Simulation summary

CdZnO₂ (P3m1); HSE; calculated energy gap: 0.99 eV
LuInTa2O8 (P2), +3% biaxial strain in the (001) plane, other dimensions held; GGA-PBEsol (remark: doubtful); harmonic mean of the directional hole effective masses: 1.812 m_e
In2GeSiO7 (Cm), +1% biaxial strain in the (010) plane; GGA-PBEsol; a: 6.655 angstrom; length of lattice vector b: 8.665 angstrom; cell parameter along the c axis: 4.894 angstrom; crystal density: 5.321 g/cm3; nearest-neighbor distance averaged over all atoms: 1.765 angstrom; smallest first-neighbour distance of oxygen: 1.616 angstrom
Lu4Ag2LiCuS8 (Cm), -2.25% biaxial strain in the (001) plane, other dimensions held; PBEsol+D3(BJ); harmonic mean of the directional hole effective masses: 0.428 m_e
CrFeAl2Ge2 (P-4m2), +3% biaxial strain in the (100) plane, other dimensions held; TPSS; mean density of states in a window of roughly ±0.2 eV centred on EF: 0.402 states/eV per atom; spin polarization ratio near the Fermi energy: -37.44 %; largest local magnetic moment (spin contribution): 1.947 μB
spinel magnesium gallium oxide (Fd3̄m), under 1.5 GPa pressure; GFN1-xTB (tight binding); cell volume per atom: 10.9 Å³/atom
Pt₃Pd (Cmmm), ε_[100] = +1%, uniaxial; LDA; mean density of states in a window of roughly ±0.2 eV centred on EF: 1.796 states/eV per atom
reidite (ZrSiO4) (I41/a), -1% biaxial strain in the (001) plane; GGA-PBE; E_strain: 3.123 meV per atom; half-trace of the in-plane stress tensor (compression negative): -4.733 GPa
CaIn₂P₂ (P6₃/mmc); PET-MAD-S 1.6 (machine-learned potential) (remark: without LO-TO splitting); highest optical phonon frequency at Γ: 287 cm-1
Pb₂SbNbO₆ (Pmm2); rVV10; cell volume per atom: 16.8 Å³/atom
PbZnS2 (P3m1); LDA; electron effective mass: 0.36 m_e
HfZrSe4, sheet, +2.4% uniaxial strain in its plane, at right angles to a shortest lattice vector; GGA-PBEsol; calculated min. direct gap: 0.373 eV
Ba-122 (barium iron arsenide), (001) in-plane biaxial strain of +2%; MS2; cell volume per atom: 19.2 Å³/atom [lab value: unstrained BaFe2As2 (I4/mmm): volume 20.43 Å³/atom (293 K, diffraction)]
Ce₂TeS (P4/mmm); PET-OMat-S (machine-learned potential); cell volume per atom: 28.4 Å³/atom
WSnS₂Te₂ (Imm2); GGA-PBE; mean density of states in a window of roughly ±0.4 eV centred on EF: 0.439 states/eV per atom
Al₃NP₂ (P3m1); HSE; calculated energy gap: 0.94 eV
NbSe₂ (niobium(IV) selenide) (P3̄m1), at the lattice parameters of NbS₂; PBE+D3(BJ) (remark: without LO-TO splitting); highest optical phonon frequency at Γ: 332 cm-1
Pt₃Ge (C2/m), under 12 GPa pressure; PW91 (remark: doubtful); mean density of states in a window of roughly ±0.2 eV centred on EF: 0.221 states/eV per atom
α-BeCl2 (Ibam), +1.2% biaxial strain in the (001) plane; HSE03; calculated energy gap: 7.70 eV
CdSiO₃ (cadmium metasilicate) (R3̄c); GGA-PBE; crystal density: 6.567 g/cm3; nearest-neighbor distance averaged over all atoms: 1.921 angstrom; a: 5.124 angstrom; cell parameter along the c axis: 12.58 angstrom; mean bond length between the Cd site and its 6 nearest neighbours: 2.411 angstrom [lab value: CdSiO3 (P21/c): density 5100 kg/m³]
Hf₈C₃N₃ (C2/m), C2/m-type order, 67% pairs of dissimilar atoms; r²SCAN; formation enthalpy: -1.36 eV per atom
W₂S₃Se (Cm), ε_[010] = -1%, uniaxial; GFN1-xTB (tight binding); E_strain: 1.056 meV per atom; uniaxial stress (tension positive): -1.991 GPa
YCd (Pm3̄m); WC; avg. Fermi velocity vF: 3.057 10⁵ m/s
HfTiV₂O₈ (C222); GGA-PBEsol; net magnetization: 0.16 μB per atom